LuHf2NbO8 [Cmm2]; DFT-LDA; formation energy from the elements -3.69 eV/atom
orthorhombic BaO2 [Cmcm]; hybrid DFT (HSE06); computed VBM–CBM gap 4.05 eV
rhombohedral Hf4C3N [R-3m], biaxially strained by +2.4% in the (11-20) plane, cell otherwise fixed; DFT (PBE); density of states within about 0.2 eV of the Fermi energy 0.150 states/eV per atom
WMoO4 [P-6m2], -1% biaxial strain in the (0001) plane; MS2; electron effective mass 0.62 m_0
monoclinic HfVO4 [P2_1]; hybrid DFT (HSE06); total magnetic moment per atom 0.17 μB/atom
monoclinic Pt2PdNiSi4 [Pm], (100) in-plane biaxial strain of +2%; DFT (r2SCAN); density of states within about 0.2 eV of the Fermi energy 0.287 states/eV per atom
trigonal ordered In0.75Ga0.25Te0.5Se0.5 [P3m1], +1% uniaxial strain parallel to [1-100]; HSE03; computed VBM–CBM gap 0.60 eV
trigonal ordered Cd0.25Zn0.75S0.5Se0.5 [P3m1], +1.2% uniaxial strain parallel to [1-100]; Stillinger-Weber (force field); atomic volume 22.5 Å³/atom
alpha-quartz SiO2 [P3221]; hybrid DFT (HSE06); computed VBM–CBM gap 7.61 eV; vs experiment: band gap 9.0 eV (quartz, approximate)
laurionite (HPbOCl), +4.5% shear, axes [001] and [010]; DFT-LDA; electron effective mass 0.82 m_0
gamma-Si3N4, (001) in-plane biaxial strain of +2.4%; DFT (PBEsol) (remark: doubtful); hole effective mass (harmonic mean over directions) 0.796 m_0; strain energy Es 16.25 meV/atom
rhombohedral ordered In0.25Al0.75Sb [R3m]; DFT-LDA; atomic volume 29.7 Å³/atom
orthorhombic ordered Ge0.5Si0.5O2 [Cmmm], (100) in-plane biaxial strain of +1%; GW (G₀W₀@PBE); computed Eg^dir 5.196 eV
In2PSb [P3m1]; DFT-LDA; lowest optical phonon frequency at Γ (imaginary shown as negative) 36.33 cm^-1
trigonal ordered Si0.5Ge0.5 [P-3m1], -1.5% uniaxial strain parallel to [0001]; PET-OMat-S (machine-learned potential); atomic volume 21.7 Å³/atom
tetragonal PbSn4Te5 [I4/mmm], (100) in-plane biaxial strain of +3%; PET-MAD-S 1.6 (machine-learned potential); strain energy Es 12.22 meV/atom; average in-plane normal stress (+ tensile, − compressive) 1.932 GPa
orthorhombic B5N2P3 [Imm2], (010) in-plane biaxial strain of +1%; PET-OMAD-S (machine-learned potential); strain energy Es 3.176 meV/atom; average in-plane normal stress (+ tensile, − compressive) 5.269 GPa
cubic SrTiO3, uniaxial strain ∥ [111]: +2.4%, transverse dimensions constant; GW (G₀W₀@PBEsol); computed VBM–CBM gap 3.25 eV; vs experiment: unstrained SrTiO3 (Pm-3m): band gap 3.2 eV (298 K)
cubic CaMn6O8 [Fm-3m]; PBE+U; total magnetic moment per atom 1.74 μB/atom
CdMg4O5 [I-4m2], +0.8% biaxial strain in the (001) plane; DFT (PBEsol); atomic volume 12.7 Å³/atom
orthorhombic K5PS4Cl2 [Amm2]; PET-MAD-S 1.6 (machine-learned potential); formation energy from the elements -1.51 eV/atom
rhombohedral NaBiS2 [R-3m]; DFT (PBE); atomic volume 24.4 Å³/atom
Ni2PF [P3m1]; DFT (PBE); formation energy from the elements -0.57 eV/atom
cubic CsKTeCl6 [F-43m], +1% uniaxial strain parallel to [110]; DFT (PBE); strain energy Es -0.030 meV/atom; uniaxial stress (tension positive) 0.120 GPa
Ti2CS MAX phase; revTPSS; density of states within about 0.2 eV of the Fermi energy 0.255 states/eV per atom
hexagonal Ca3Ag3AsP2 [P-62c]; DFT (PBEsol); aggregate shear-wave velocity VS 2.886 km/s; elastic Debye temperature θD 353.7 K
cubic BaSnO3 [Pm-3m]; DFT (PBEsol); electron effective mass 0.15 m_0; vs experiment: BaSnO3 (Pm-3m): electron mass 0.4 m_e (film, 298 K, from thermopower versus carrier density, La-doped, thermopower modulation)
orthorhombic Pd3Au3Sn2 [Pmm2], biaxially strained by -2.4% in the (001) plane, cell otherwise fixed; r2SCAN+rVV10; density of states within about 0.2 eV of the Fermi energy 0.358 states/eV per atom
trigonal In2NAs [P3m1], (0001) in-plane biaxial strain of -1%; DFT (r2SCAN); density of states within about 0.2 eV of the Fermi energy 0.177 states/eV per atom
tetragonal Nb2CrFe [P4/mmm]; TPSS (remark: doubtful: it includes the strain energy of another functional's geometry); formation energy from the elements 0.00 eV/atom
tetragonal CsPbI3 [I4/mcm], +3.6% uniaxial strain parallel to [100]; DFT (PBEsol); electron effective mass 0.17 m_0
CuO [P42/mmc], +2.4% uniaxial strain along [001]; DFT-LDA (remark: without LO-TO splitting); highest phonon wavenumber at q = 0 (without LO–TO splitting) 537 cm^-1; vs experiment: unstrained CuO (monoclinic tenorite, C2/c): highest zone-centre phonon 633.5 cm⁻¹ (powder, in situ Raman)